In experiments on C18H10Cl2O2S2 (P-1) at ambient pressure, the optical gap is 2.08 eV (295 K, optical spectroscopy). At the evGW0@r²SCAN level, triclinic C18H10Cl2O2S2 (space group P-1, No. 2) (at a pressure of 3 GPa) shows a calculated bandgap energy of 2.8 eV.

At the r2SCAN level, trigonal Cr2TaWN4 (space group P3m1, No. 156) shows a calculated bandgap energy of 0.0 eV.

According to HSE06, triclinic CrPtF6 (space group P-1, No. 2) (ferromagnetic (010) planes stacked antiferromagnetically) has a calculated bandgap energy of 3.0 eV.

According to HISS, TaMoRuCo4Rh (space group Amm2) has a calculated bandgap energy of 0.0 eV.

At the PBEsol level, cubic VGe (space group P2_13, No. 198) shows a calculated bandgap energy of 0.0 eV.

At the r2SCAN level, monoclinic Hg3Zn3Se4Te2 (space group Cm, No. 8) (-1.6% (100) biaxial strain) shows a calculated bandgap energy of 0.3 eV.

At the HSE06 level, Cd3Hg2Se5 (space group Imm2) shows a calculated bandgap energy of 0.7 eV.

At the WC level, Au2HgSiSe3Te (space group Cm) shows a calculated bandgap energy of 0.0 eV.

At the M05 level, Ba2PdTe (space group R-3m) shows a calculated bandgap energy of 1.6 eV.

According to PBEsol, trigonal Ir3Si2 (space group P-3m1, No. 164) (+2% biaxial strain in (0001), no Poisson relaxation) has a calculated bandgap energy of 0.0 eV.

Experimentally, MgO (Fm-3m) at ambient pressure has a band gap of 7.8 eV (direct). According to TPSS, MgO (space group Pm-3m) (at 8 GPa) has a calculated bandgap energy of 3.0 eV.

At the rev-vdW-DF2 level, HfZrTaS6 (space group R3) (on the lattice of HfZrTaSe6) shows a calculated bandgap energy of 0.0 eV.